CuVO3 (Im-3): calculated and measured properties

Lattice constant a
- calculated, r²SCAN: 7.213 Å
- measured: 7.248 Å (polycrystal)